| formula | symmetry | case | expt. | method | atomic volume [Å³/atom] |
|---|---|---|---|---|---|
| In₅GaAs₂Sb₄ | Cm | (010) plane strained biaxially by +1% | - | DFT (PBEsol) | 32 |
| Cd3MnTe4 | R3m | spins alternating (10-10) planes | - | DFT (PBEsol) | 33 |
| luzonite Cu₃AsS₄ | - | - | Cu3AsS4 (Pmn21): volume 18.46 Å³/atom (diffraction) | PET-OMAD-S (machine-learned potential) | 18 |
| CoCu | Pm3̄m | - | - | SevenNet-l3i5 (machine-learned potential) | 12 |